* Cs2InBiI6 in Fm-3m, +3% biaxial strain in the (111) plane: hybrid DFT (HSE06) volume per atom 51.9 Å3/atom
* ScGaBr6 in Fm-3m: DFT (PBEsol) enthalpy of formation -1.16 eV atom⁻¹
* ZrSc2Pt3Hg3 in Amm2: DFT (r2SCAN) enthalpy of formation -0.75 eV atom⁻¹
* ordered Hf0.5Ti0.5SSe in P-3m1: rev-vdW-DF2 enthalpy of formation -1.37 eV atom⁻¹
* Sr2CoAl in R3m: PET-OMat-S (machine-learned potential) G_VRH 7.37 GPa, Young's modulus E in the Hill approximation 20.47 GPa, C11 50.86 GPa, C12 26.19 GPa, C13 16.72 GPa, C33 53.61 GPa
* VSTe in I212121: MACE-MPA-0 (machine-learned potential) frequency of the lowest Γ-point optical mode (negative values denote imaginary frequencies) 38.94 cm-1
* ordered GaP0.5As0.5 in Cm, +1% (010) biaxial strain: GW (G0W0@r2SCAN) calculated energy band gap 1.93 eV [measured: unstrained GaP0.5As0.5 (alloy, F-43m): band gap 2.0 eV (300 K)]
* IrSi2 in Fm-3m: WC DOS within ~0.2 eV of EF 0.326 states/eV per atom, average vF 8.200 10⁵ m/s, G_VRH 24.07 GPa, Young's modulus E in the Hill approximation 69.30 GPa, C11 208.9 GPa, C12 181.7 GPa
* wurtzite ZnSe in P63mc, -2.25% uniaxial strain along [1-100], other dimensions held: hybrid DFT (HSE06) effective mass of electrons 0.13 m_0 [measured: unstrained ZnSe (cubic, F-43m): electron mass 0.17 m_e]
* C28H16S2 in P21/c, pressurized to 3 GPa: rVV10 frequency of the lowest Γ-point optical mode (negative values denote imaginary frequencies) 26.04 cm-1
* Mg3Hg3Se4Te2 in P3m1, pressurized to 2 GPa: DFT (PBEsol) calculated energy band gap 0.00 eV
* FeCoSi in Pnma, at 10 GPa: HISS calculated energy band gap 0.00 eV
* Cu2SiSe3 in Cm, Cm-ordered: rSCAN DOS within ~0.4 eV of EF 0.248 states/eV per atom
* Pt2PdSe6 in P-31m, P-31m chemical order, 33% hetero-pairs: rVV10 volume per atom 21.7 Å3/atom
* Sc3CuO in P4/mbm: DFT-LDA frequency of the lowest Γ-point optical mode (negative values denote imaginary frequencies) 93.95 cm-1
* ordered Ta0.625Nb0.375 in Im-3m: hybrid DFT (HSE06) volume per atom 18.0 Å3/atom
* WN in P63mc: SCAN (remark: doubtful: it includes the strain energy of another functional's geometry) enthalpy of formation -0.03 eV atom⁻¹ [measured: WN (δ, WC-type, P-6m2): formation enthalpy -24.5 kJ/mol (298 K)]
* TaWMoN3 in R3: MACE-MPA-0 (machine-learned potential) frequency of the lowest Γ-point optical mode (negative values denote imaginary frequencies) 92.57 cm-1
* Mo6RhPd in Pm-3: DFT (r2SCAN) volume per atom 15.3 Å3/atom
* In2CN2O2 in P63/mmc: BEEF-vdW bulk elastic modulus 121 GPa
* GaSCl in R3m, cell parameters taken from AlSCl: rev-vdW-DF2 C33 34.64 GPa, C44 7.17 GPa, polycrystalline Poisson's ratio ν (Hill average) 0.265
* Tl2MnSiTe4 in I-42m: DFT (PBEsol) longitudinal acoustic velocity (polycrystalline average) 2.517 km s⁻¹, polycrystalline transverse sound velocity 1.356 km s⁻¹, elastic-constant Debye temperature TD 146.2 K
* MgMnCoPt in P-42m: hybrid DFT (HSE06) (remark: doubtful: it includes the strain energy of another functional's geometry) enthalpy of formation -0.42 eV atom⁻¹
* IrNi8 in I4/mmm: DFT (PBEsol) C13 193.0 GPa, C33 328.8 GPa, C44 152.7 GPa, largest local magnetic moment (spin contribution) 0.702 Bohr magnetons, polycrystalline Poisson's ratio ν (Hill average) 0.301, longitudinal acoustic velocity (polycrystalline average) 5.874 km s⁻¹